r²SCAN+rVV10 run on AlIn2Te3 (C2/m, #12) finished: calculated energy gap = 1.15 eV
DFT-r2SCAN run on Ba3HfO5 (P4/nmm) finished: calculated energy gap = 2.51 eV
GW (G₀W₀@HSE06) run on Sc2Ge2TeF13 (P-1, #2) finished: calculated energy gap = 0.89 eV
DFT-HSE06 run on Mo2ZnMgN4 (R3m, #160) finished: calculated energy gap = 0.55 eV
DFT-HSE06 run on NaCaGd2Y3O5Br2Cl4 (Cm) finished: calculated energy gap = 1.34 eV
DD-r²SCANH with spin-orbit coupling run on VCaRbO4 (P21/m, #11) finished: calculated energy gap = 7.79 eV
HSEsol run on Be4Ge5As6Te (F-43m, #216) finished: calculated energy gap = 0.87 eV
DFT-HSE06 run on perovskite gadolinium scandium oxide finished: calculated energy gap = 6.19 eV
SCAN run on Al2SiO5 (C2/c) finished: calculated energy gap = 6.90 eV; vs measured: Al2SiO5 (Pnma): band gap 9.1 eV (single crystal, XPS valence edge plus core-level electron energy loss onset)
r²SCAN+rVV10 run on HfNiSe4 (Pnma, #62) finished: calculated energy gap = 0.00 eV
r²SCAN+rVV10 run on TaCN3 (P63/m, #176) finished: calculated energy gap = 1.57 eV
DFT-r2SCAN run on Sn2Sr5Ge (I4/mmm, #139) finished: calculated energy gap = 0.00 eV
DFT-r2SCAN run on NbSi (Cmcm, #63), no spin finished: calculated energy gap = 0.00 eV
DFT-HSE06 run on SiB5C (C2/m, #12) finished: calculated energy gap = 3.35 eV
DFT-HSE06 run on Ni7Fe2Si3O16 (R3m) finished: calculated energy gap = 3.03 eV
DFT-HSE06 run on cristobalite-type BAsO4 (I-4) finished: calculated energy gap = 6.86 eV
DFT-r2SCAN run on W2Ge (I4/mcm, #140) finished: calculated energy gap = 0.00 eV
DFT-r2SCAN run on chalcopyrite zinc germanium diarsenide (I-42d, #122) finished: calculated energy gap = 0.60 eV; vs measured: band gap 1.16 eV (chalcopyrite)
DFT-r2SCAN run on DyVO4 (dysprosium orthovanadate) (Cmc21, #36) (remark: 4f levels left out) finished: calculated energy gap = 2.22 eV; vs measured: DyVO4 (I41/amd): band gap 3.65 eV (powder, diffuse reflectance)
DFT-r2SCAN run on RuCo2Mg3 (P-3m1, #164), no spin finished: calculated energy gap = 0.00 eV
r²SCAN+U run on VCuF4 (P21, #4) finished: calculated energy gap = 0.13 eV
DFT-r2SCAN run on Os4CoWSc2B2 (P2/m, #10) finished: calculated energy gap = 0.00 eV
r²SCAN+rVV10 run on BiW (Pnma, #62) finished: calculated energy gap = 0.00 eV
DFT-r2SCAN run on Be4SiN4 (P-43m) finished: calculated energy gap = 3.81 eV